At the r2SCAN+U level, ZrMoI2Cl5 (P2/c) shows a mass density of 3.07 g/cm³ and a formation energy with respect to competing phases of 18 meV per atom.
At the HSE06, changed by as much as spin-orbit coupling changes PBE's level, BiKCs2Br6 (I4/m) (gap: HSE06, wavelength: 805, thickness: 500) shows a theoretical Eg^SOC of 3.50 eV.
At the r2SCAN+rVV10 level, GaI (Pnma) shows a ΔHf of -0.30 eV atom⁻¹.
At the r2SCAN level, CsSn2BS6 (P1) shows a theoretical bandgap energy of 2.37 eV.
At the PBE level, Ir2V2Ti3Si (P-4m2) shows a magnetic moment of 0.48 μ_B/atom.
At the r2SCAN level, BeNiMn (I4mm) shows a mass density of 6.42 g/cm³, a cohesive energy per atom of 4.11 eV atom⁻¹ and an electronic density of states at the Fermi level N(EF) of 0.64 per eV per atom.
According to r2SCAN+rVV10, L12 Pd3Au (Pm-3m) has a theoretical bandgap energy of 0.00 eV.
According to PBE, WLa6O12 (R-3) has a mass density of 6.51 g/cm³, a formation energy with respect to competing phases of -9 meV per atom and a cohesive energy per atom of 7.00 eV atom⁻¹.
At the PBEsol level, Dy2SiTe (C2/m) shows a mean atomic volume of 26.0 Å³ per atom.
According to r2SCAN+U, V2ThF8 (P422) has a mean atomic volume of 19.7 Å³ per atom.
At the r2SCAN+rVV10 level, SrSb2 (P21/m) shows a mean atomic volume of 31.8 Å³ per atom.
According to r2SCAN, YMn6Au3 (P4/mmm) has a mean atomic volume of 17.1 Å³ per atom.
According to r2SCAN, Ca2MnAs2 (P42/mcm) has a mean atomic volume of 23.9 Å³ per atom.
At the r2SCAN+rVV10 level, Pb4AuRb3 (Pmmn) shows a shear modulus G of 8 GPa and an E of 20 GPa.
According to PBE, Al7Pd2Re11 (P4/mmm) has a mass density of 14.09 g/cm³, a cohesive energy per atom of 6.21 eV atom⁻¹ and an electronic density of states at the Fermi level N(EF) of 0.46 per eV per atom.
At the PBE level, MnReCaB6 (Imm2) shows a bulk elastic modulus of 215 GPa.
At the PBEsol level, La2YbSb4 (P-4m2) shows a ΔE(f → empty bands) in the Hubbard-I limit of 0.7 eV.
According to r2SCAN, CaFe2O4 (monocalcium ferrite) (P2/m) has a largest local moment of 3.83 μ_B, a saturation magnetization of 0.00 T and a FM stabilisation energy against the most favourable competing order of -39.1 meV per magnetic atom. As measured, CaFe2O4 (Pnma) has an ordered moment of 4 μB (for Fe, 4.2 K).
At the r2SCAN level, TaAgTe3 (Cmcm) shows a ΔHf of -0.25 eV atom⁻¹.
At the PBE level, KCs3O (P63/mmc) shows a ΔHf of -0.62 eV atom⁻¹.
According to r2SCAN, Ni2MnHf (Fm-3m) has a mass density of 10.30 g/cm³, a formation energy with respect to competing phases of 49 meV per atom, a cohesive energy per atom of 5.07 eV atom⁻¹ and an electronic density of states at the Fermi level N(EF) of 0.77 per eV per atom.
According to HSE06, Pb2K2S3 (I213) has a theoretical smallest valence-to-conduction band separation at the same k-point of 2.27 eV.
At the r2SCAN level, ReP (P213) shows a mean atomic volume of 14.2 Å³ per atom.
At the r2SCAN level, Zr3Os4CuBe (C2/m) shows a mass density of 12.85 g/cm³, a cohesive energy per atom of 6.72 eV atom⁻¹ and an electronic density of states at the Fermi level N(EF) of 0.80 per eV per atom.
According to r2SCAN, MgMnHg2 (Fm-3m) has a mass density of 10.38 g/cm³, a formation energy with respect to competing phases of 24 meV per atom, a cohesive energy per atom of 1.56 eV atom⁻¹ and an electronic density of states at the Fermi level N(EF) of 0.31 per eV per atom.
According to r2SCAN, Na3NbO4 (trisodium niobate) (Pmn21) has a mass density of 2.99 g/cm³ and a cohesive energy per atom of 5.02 eV atom⁻¹. In the lab, Na3NbO4 (form A, monoclinic, C2/m) shows a density of 3.84 g/cm³ (X-ray density, Z = 8, X-ray powder diffraction).
According to PBE, SnHf2S6 (P-3m1) (without spin polarization) has a ΔHf of -1.18 eV atom⁻¹.
At the r2SCAN level, CeCuSn (P63mc) shows a largest local moment of 1.03 μ_B, a saturation magnetization of 0.00 T, an absolute value of the spin polarization at EF of 0.0 % and a FM stabilisation energy against the most favourable competing order of -1 meV per magnetic atom. When CeCuSn (P63mc) is measured, the saturation moment per atom is 0.3333 μB (in a saturating field, 5 K, VSM magnetisation at 80 kOe).
At the r2SCAN level, Ag3TlO3 (P-62m) shows a mass density of 8.14 g/cm³, a formation energy with respect to competing phases of 187 meV per atom, a cohesive energy per atom of 2.94 eV atom⁻¹ and an electronic density of states at the Fermi level N(EF) of 0.31 per eV per atom.
According to PBE, TiBH (P63/mmc) has a shear modulus G of 149 GPa and an E of 356 GPa.
At the PBE level, NiPdS2 (P42/m) shows a mass density of 5.87 g/cm³, a cohesive energy per atom of 4.01 eV atom⁻¹ and an electronic density of states at the Fermi level N(EF) of 0.05 per eV per atom.
According to r2SCAN, SnOs4ReHf4 (R-3m) has a ΔHf of -0.51 eV atom⁻¹.